At the r2SCAN level, Cu2Al3 in P-3m1 shows a calculated Eg of 0.00 eV. At the PBE level, SrRu2As2 in I4/mmm shows a calculated Eg of 0.00 eV. Experiment gives it a band gap of 0 eV (a metal, no gap). According to r2SCAN, CuAuO2 in C2/m has a calculated Eg of 0.00 eV. According to PBEsol, AgCuZnBr4 in Pc has a calculated Eg of 1.24 eV. According to HSE06, KScO2 in R-3m has a calculated Eg of 5.36 eV. At the PBE level, ZrZn2Al in Fm-3m shows a calculated Eg of 0.00 eV. At the r²SCAN+rVV10 level, LaTeCl in Pmmn shows a calculated Eg of 2.22 eV. At the DD-r²SCANH with spin-orbit coupling level, SrPbF4 in P4/nmm shows a calculated Eg of 7.49 eV. According to HSE06+D3, defect chalcopyrite CdGa2Se4 in I-4 has a calculated Eg of 2.50 eV. Measurements on it find a band gap of 2.43 eV (defect chalcopyrite, 298 K). At the r2SCAN level, KLiBeS2 in I-4m2 shows a calculated Eg of 3.69 eV. At the r²SCAN+rVV10 level, Pb2HfGeO6 in R3 shows a calculated Eg of 3.17 eV. At the r²SCAN+U level, Ba2CeNiO6 in Fm-3m shows a calculated Eg of 1.52 eV. According to HSE06, γ-SnF2 has a calculated Eg of 4.21 eV. At the HSE06 level, orthorhombic Ag2SO4 in Fddd shows a calculated Eg of 3.01 eV. Experiment gives it a band gap of 3.86 eV (orthorhombic, powder, 300 K, UV-vis-NIR diffuse reflectance). At the HSE06 level, BaSnN2 in I-42d shows a calculated Eg of 2.51 eV. At the r2SCAN level, RbKBi2O6 in C2 shows a calculated Eg of 1.69 eV. At the r2SCAN level, TbAuGe in P63mc (remark: 4f levels left out) shows a calculated Eg of 0.00 eV. At the r²SCAN+rVV10 level, CsCo2P2 in I4/mmm shows a calculated Eg of 0.00 eV. At the DD-r²SCANH with spin-orbit coupling level, TlPb2O2Br in P4/nmm shows a calculated Eg of 1.72 eV. At the HSE06 level, TlCuBeSe2 in Pmc21 shows a calculated Eg of 1.60 eV. According to HSE06, K2Na5O2Cl3 in I4/mmm has a calculated Eg of 3.55 eV. At the HSE06 level, Pr2SnO2S3 in Pnma (remark: 4f levels left out) shows a calculated Eg of 2.87 eV. At the HSE06 level, BeZr6I12 in R-3 shows a calculated Eg of 1.40 eV. At the HSE06 level, TaCoGe in F-43m shows a calculated Eg of 1.77 eV. According to PBE, CsBaNi4As4 in P4/mmm has a calculated Eg of 0.00 eV. At the HSE06 level, KCuZrTe3 in Cmcm shows a calculated Eg of 0.17 eV. According to r²SCAN+rVV10, Li2HfBr6 in P-31m has a calculated Eg of 3.19 eV. According to PBEsol, Sr2ScSbO6 in C2/m has a calculated Eg of 3.68 eV. At the HSE06 level, PtIrBrCl7 in C222 shows a calculated Eg of 2.25 eV. According to HSE06, LuAlO3 in R-3 has a calculated Eg of 6.60 eV. At the HSE06+D3 level, γ-CuI shows a calculated Eg of 2.74 eV. Experimentally, it has a band gap of 3.0 eV. According to HSE06, cubic perovskite CsCaF3 in Pm-3m has a calculated Eg of 9.35 eV.